Calculations on hexagonal Sr₃MnN₃ (space group P6₃/m) (+1% biaxial (0001) strain at constant perpendicular cell length) with GGA-PBEsol yield a net magnetization of 0.16 Bohr magnetons per atom.
With HSE, we obtain for tetragonal FeCo₂InN (space group P4/mmm) a net magnetization of 0.88 Bohr magnetons per atom.
Calculations on rhombohedral TaV₂MoO₆ (space group R3) (+1.6% biaxial (0001) strain at constant perpendicular cell length) with DFT-LDA (remark: doubtful: the cells may differ in a second way, such as a distortion that only some of them made, so their differences needn't come from the stated change) yield a net magnetization of 0.31 Bohr magnetons per atom.
Calculations on double perovskite Ba₂LuRuO₆ with vdW-DF-cx yield a net magnetization of 0.29 Bohr magnetons per atom.
With rev-vdW-DF2, we obtain for trigonal VPt₃Se₆Te₂ (space group P3m1) (-1% [112̄0] uniaxial strain) a net magnetization of 0.13 Bohr magnetons per atom.
Calculations on orthorhombic CaCu₃O₄ (space group Cmmm) with r²SCAN (remark: doubtful) yield a net magnetization of 0.12 Bohr magnetons per atom.
Calculations on trigonal Nb₃Co₈Pt (space group P3m1) (P = 3 GPa) with GGA-PBEsol yield a net magnetization of 0.13 Bohr magnetons per atom.
With DFT-LDA, we obtain for trigonal iron(III) sulfide (Fe₂S₃) (space group P3̄1c) a net magnetization of 0.00 Bohr magnetons per atom.
With HSE, we obtain for CoAg2Cu (space group P4/mmm) a net magnetization of 0.55 Bohr magnetons per atom.
Calculations on monoclinic nickel tungstate (uudd state) with HLE16 yield a net magnetization of 0.00 Bohr magnetons per atom.
Calculations on tetragonal PrRhNiSnSb (space group P4/nmm) with GGA-PBEsol yield a net magnetization of 0.47 Bohr magnetons per atom.
Calculations on hexagonal MnRhAs (space group P6̄2m) (FM configuration) with rMS-RPBEl yield a net magnetization of 1.15 Bohr magnetons per atom.
With DFT-LDA, we obtain for trigonal Hf₂SnV₂Se₁₀ (space group P3̄m1) a net magnetization of 0.14 Bohr magnetons per atom.
Calculations on tetragonal C₄H₁₂Cl₂CoN₂₀ (space group P4nc) (P = 16 GPa) with GGA-PBEsol yield a net magnetization of 0.03 Bohr magnetons per atom.
With HSE, we obtain for trigonal Cd₂NiO₃ (space group P3̄m1) a net magnetization of 0.33 Bohr magnetons per atom.
Calculations on orthorhombic Co₅Ni₃Pt₂ (space group Amm2) (+4.5% shear, axes [010] and [001]) with HSEsol yield a net magnetization of 1.34 Bohr magnetons per atom.
Calculations on orthorhombic CoPd₃ (space group Cmmm) with WC yield a net magnetization of 0.74 Bohr magnetons per atom. Experiment gives CoPd3 (alloy, Fm-3m) a saturation moment per atom of 0.85 μB (magnetic induction).
With LDA (VWN), we obtain for L21 TiFe₂Ga a net magnetization of 0.22 Bohr magnetons per atom.
With GGA-PBEsol, we obtain for HfCr3N2 (space group P4mm) (remark: doubtful) a net magnetization of 0.42 Bohr magnetons per atom.
Calculations on monoclinic Cr₂Fe₃Ni₄ (space group C2/m) with GGA-PBEsol (remark: doubtful) yield a net magnetization of 0.52 Bohr magnetons per atom.
Calculations on monoclinic MnBPb (space group P2₁/m) (FM configuration) with HSE12s yield a net magnetization of 1.28 Bohr magnetons per atom.
Calculations on TiPtNiCd (space group I-4m2) (on the lattice of TiPtNiZn) with r²SCAN yield a net magnetization of 0.00 Bohr magnetons per atom.
Calculations on tetragonal Mn₄NiGa₅ (space group P4/mmm) (with the lattice vectors of Mn₄NiAl₅) with v2-sregTM yield a net magnetization of 0.99 Bohr magnetons per atom.
With r2SCAN+rVV10, we obtain for FeBr3 (space group R-3) (at 1 GPa) a net magnetization of 0.00 Bohr magnetons per atom.
With r²SCAN, we obtain for triclinic V₂AgO₆ (space group P1̄) (P = 8 GPa) a net magnetization of 0.02 Bohr magnetons per atom.
With GGA-PBEsol, we obtain for cubic Ti₂CrRu (space group Fm3̄m) a net magnetization of 0.35 Bohr magnetons per atom.
Calculations on monoclinic FeCo₆Pt₇ (space group C2/m) (+3% biaxial (001) strain at constant perpendicular cell length) with GGA-PBEsol yield a net magnetization of 1.22 Bohr magnetons per atom.
With r²SCAN, we obtain for tetragonal BaLaFeTiO₆ (space group I4̄) (remark: not the ground state) a net magnetization of 0.50 Bohr magnetons per atom.
With r²SCAN, we obtain for FeNi2Au (space group R-3m) a net magnetization of 1.15 Bohr magnetons per atom.
Calculations on Mn4FeGa (space group C2/m) with r²SCAN yield a net magnetization of 2.85 Bohr magnetons per atom.
Calculations on NaMnAs (space group P4/nmm) (at 4.5 GPa) with DFT-LDA yield a net magnetization of 0.47 Bohr magnetons per atom.
With GGA-PBEsol, we obtain for rhombohedral PrAuO₃ (space group R3̄c) a net magnetization of 0.36 Bohr magnetons per atom.